{"formula": "monoclinic Sr2HfRuO6 (strontium hafnium ruthenium oxide)", "sg": "C2/m", "case": "+3% (001) biaxial strain", "xc": "MACE-MPA-0 (machine-learned potential)", "atomic volume [Å^3/atom]": 13.7}
{"formula": "orthorhombic CaSrHf2O6 (calcium strontium hafnium oxide)", "sg": "Amm2", "xc": "DFT-PBEsol", "theoretical minimum vertical band gap [eV]": 3.817}
{"formula": "hexagonal S2Te2WZr", "sg": "P-6m2", "xc": "optB88-vdW", "elastic modulus C33 [GPa]": 51.55, "elastic modulus C44 [GPa]": 11.09}
{"formula": "orthorhombic lithium metagermanate", "sg": "Cmc21", "xc": "DFT-PBEsol", "lattice parameter a [Å]": 9.603, "length of lattice vector b [Å]": 5.459, "c lattice constant [Å]": 4.851, "mass density [g cm⁻³]": 3.514, "average distance from each atom to its closest neighbor [Å]": 1.808, "expt.": "a = 9.634, b = 5.481, c = 4.843 Å (diffraction, on the paper's own axes), density 3.53 g/cm³ (orthorhombic)"}
{"formula": "orthorhombic Ge4SiSn", "sg": "Imm2", "xc": "SevenNet-l3i5 (machine-learned potential)", "atomic volume [Å^3/atom]": 24.8}
{"formula": "orthorhombic VWN2 (vanadium tungsten nitride)", "sg": "Pmm2", "xc": "DFT-PBE", "lowest optical-branch frequency at the BZ center (negative for an imaginary mode) [cm-1]": 211.1}
{"formula": "monoclinic C8NbSi7", "sg": "Cm", "xc": "GFN1-xTB (tight binding)", "theoretical band gap [eV]": 0.00}
{"formula": "hexagonal InGaTe2 (indium gallium telluride)", "sg": "P-6m2", "xc": "PBEsol+D3(BJ)-ATM", "atomic volume [Å^3/atom]": 30.6}